Simulation summary

| Formula | Space group | System | Method | Remark | Result | experiment |
|---|---|---|---|---|---|---|
| MoNbGe4 | C2/m, No. 12 | - | WC | doubtful: it includes the strain energy of another functional's geometry | heat of formation -0.30 eV atom⁻¹ | - |
| tin carbide | P4_2/mnm, No. 136 | - | SevenNet-l3i5 (machine-learned potential) | - | cell volume per atom 16.7 Å3/atom | - |
| LiLaS2 | R-3m | - | r²SCAN | - | directionally averaged hole effective mass (harmonic mean) 1.182 m_0 | - |
| L12 Ni3Pd | Pm-3m | - | LAK | - | average DOS within approximately ±0.2 eV of the Fermi level 1.155 states/eV per atom; spin polarisation in the vicinity of the Fermi level -79.44 %; highest spin moment of any atom 0.986 Bohr magnetons | - |
| zirconium diselenide | R3m, No. 160 | on the lattice of MoSe2 | r²SCAN+D3(BJ) | without LO-TO splitting | ω_max(Γ) 292 cm⁻¹ | - |
| LaGeTaO6 | P-31c, No. 163 | - | DFT-LDA | doubtful | directionally averaged hole effective mass (harmonic mean) 4.797 m_0 | - |
| tellurium dioxide | Fdd2, No. 43 | - | HSE | - | calculated lowest direct band-gap energy E_dir 5.273 eV | TeO2 (alpha-TeO2 (paratellurite), P41212): smallest direct gap = 3.79 eV (powder, diffuse reflectance spectroscopy) |
| AuPbBi | P3m1 | on the lattice of AuSnBi | HSE | - | lowest Γ-point phonon frequency excluding acoustic modes (imaginary reported as negative) 78.26 cm⁻¹ | - |
| Nb3Mo2TiC3 | R3, No. 146 | - | DFT-LDA | - | average DOS within approximately ±0.2 eV of the Fermi level 0.472 states/eV per atom | - |
| MnW3Hf2 | R-3m, No. 166 | on the lattice of Hf2Cr3Mn | HSE | - | lowest Γ-point phonon frequency excluding acoustic modes (imaginary reported as negative) 144.2 cm⁻¹ | - |
| scheelite-type barium molybdate | I4_1/a, No. 88 | +1.5% biaxial strain in the (001) plane | r²SCAN | - | lowest Γ-point phonon frequency excluding acoustic modes (imaginary reported as negative) 80.17 cm⁻¹; one-third of the trace of the high-frequency dielectric tensor 3.351; zero-frequency electronic refractive index (directional average) 1.831; optical anisotropy Δn (ne − no) -0.007 | - |
| B2 CuTi | Pm-3m, No. 221 | - | HSE | doubtful: a missing or small moment may come from starting with too little spin, or none | average DOS within approximately ±0.2 eV of the Fermi level 1.583 states/eV per atom; mean Fermi speed 2.316 10⁵ m/s | - |